{"formula": "KNaO2Zn", "sg": "I4mm, No. 107", "case": "at a pressure of 7.5 GPa", "xc": "PBEsol", "calculated E_g^dir [eV]": 1.922}
{"formula": "NbO5V", "sg": "Cm, No. 8", "case": "biaxial ε_∥ = +1.5%, (001) plane", "xc": "LAK", "remark": "doubtful", "CBM effective mass [m₀]": 2.57}
{"formula": "Ga2InLuO6", "sg": "Cm, No. 8", "xc": "MACE-MPA-0 (machine-learned potential)", "remark": "without LO-TO splitting", "highest optical phonon frequency at Γ [cm⁻¹]": 680}
{"formula": "CdHgSTe", "sg": "R3m, No. 160", "xc": "PBE", "volume per atom [Å³ per atom]": 31}
{"formula": "hexagonal-diamond Ge", "sg": "P63/mmc", "case": "+1.2% biaxial strain in the (10-10) plane", "xc": "r2SCAN", "remark": "without LO-TO splitting", "highest optical phonon frequency at Γ [cm⁻¹]": 290, "experiment": "unstrained Ge (4-layer polytype, P63/mmc): highest zone-centre phonon 299 cm⁻¹ (powder, Raman)"}
{"formula": "CoSiV", "sg": "F-43m, No. 216", "xc": "PBEsol", "CBM effective mass [m₀]": 0.33}
{"formula": "moschelite (mercurous iodide)", "sg": "I4/mmm, No. 139", "xc": "rev-vdW-DF2", "CBM effective mass [m₀]": 0.18}
{"formula": "Al2Bi2Li3", "sg": "C2/m, No. 12", "case": "biaxially strained by +2% in the (010) plane, cell otherwise fixed", "xc": "PBEsol", "near-Fermi-level density of states (DOS, window half-width ≈ 0.2 eV) [states/eV per atom]": 0.237, "strain energy per atom [meV per atom]": 4.808, "average in-plane stress (σ_xx + σ_yy)/2 (tensile > 0) [GPa]": 1.671}
{"formula": "GeRu2SiY2", "sg": "Pmn2_1, No. 31", "xc": "RPBE", "remark": "doubtful: it includes the strain energy of another functional's geometry", "heat of formation [eV/atom]": -0.7}
{"formula": "TiWAl6", "sg": "P4/mmm", "xc": "PET-OMAD-S (machine-learned potential)", "volume per atom [Å³ per atom]": 15}
{"formula": "InGaPAs", "sg": "Pm", "case": "+1.5% biaxial strain in the (100) plane", "xc": "r2SCAN", "strain energy per atom [meV per atom]": 5.028, "average in-plane stress (σ_xx + σ_yy)/2 (tensile > 0) [GPa]": 2.200}
{"formula": "zinc selenide (ZnSe)", "sg": "P4/nmm, No. 129", "case": "biaxial ε_∥ = +3%, (001) plane", "xc": "PBEsol+D3(BJ)-ATM", "calculated E_g^dir [eV]": 0.935, "experiment": "unstrained ZnSe (F-43m): band gap 2.8 eV (bulk)"}
{"formula": "Ge2HfSi2Ti3", "sg": "Pm, No. 6", "xc": "PET-OMAD-S (machine-learned potential)", "shear modulus (VRH average) [GPa]": 80.75, "modulus of elasticity (Hill average) [GPa]": 202.5, "isotropic Poisson ratio (VRH)": 0.254, "isotropic aggregate V_P [km s⁻¹]": 5.936, "transverse sound velocity v_t of the polycrystalline aggregate [km s⁻¹]": 3.409, "Θ_D (elastic) [K]": 450.8}
{"formula": "CeCdCuO4", "sg": "I4mm", "case": "+0.5% uniaxial strain along [110]", "xc": "PBEsol", "volume per atom [Å³ per atom]": 12}
{"formula": "ordered SnS1.5Se0.5", "sg": "Cm, No. 8", "case": "at a pressure of 3 GPa", "xc": "r2SCAN+rVV10", "direction-averaged hole mass m_h (harmonic mean) [m₀]": 0.970}
{"formula": "GeTi", "sg": "P6_3/mmc, No. 194", "xc": "revTPSS", "remark": "doubtful: it includes the strain energy of another functional's geometry", "heat of formation [eV/atom]": -0.1}